Simulation summary

Compound, Symmetry, Case, experiment, Theory, Remark, Result
TaMoGeSi3, No. 38, -, -, PET-OMat-S (machine-learned potential), -, volume 15 Å³/atom
Pb2HgH6, No. 139, -, -, PBE, -, density of states at the Fermi level 0.173 states/eV per atom
ordered PbS0.5Se0.5, No. 123, -, -, LDA, -, elastic constant C44 18.43 GPa
ordered Sn0.125Si0.875C, No. 8, [001]–[010] shear strain: +1.5%, -, GFN1-xTB (tight binding), -, hole mass (harmonic mean over directions) 1.167 m_e; energy relative to the unstrained cell 1.013 meV/atom; shear stress 1.882 GPa
InS, -, sheet, -, r2SCAN, -, ionization energy 6.6 eV
ordered Sn0.5Si0.5O2, No. 31, +0.75% (100) biaxial strain, -, PBEsol, without LO-TO splitting, top optical phonon 845 cm-1
Ni3Au2Cd3, No. 47, -, -, SevenNet-l3i5 (machine-learned potential), -, shear modulus (Hill average) 30.97 GPa; Young's modulus (Hill average) 85.83 GPa
PbSiGe2, No. 160, -, -, revPBE, doubtful: it includes the strain energy of another functional's geometry, energy of formation 0.2 eV/atom
GaB3N3As, No. 8, at 2 gigapascals, -, HSE06@PBE, -, calculated smallest direct gap 1.251 eV
ordered Zr0.5Ti0.5O2, No. 119, +0.8% (001) biaxial strain, "unstrained Zr0.5Ti0.5O2 (alloy, Pbcn): band gap 3.65 eV (diffuse reflectance at room temperature)", HSE06, -, calculated smallest direct gap 3.852 eV
CsVMo2O8, No. 164, -, -, LDA, -, calculated band gap 0.0 eV
KHF2, No. 140, -2.4% (110) biaxial strain, unstrained KHF2 (I4/mcm): highest zone-centre phonon 1450 cm⁻¹ (infrared absorption between 90 and 293 K), LDA, without LO-TO splitting, top optical phonon 1795 cm-1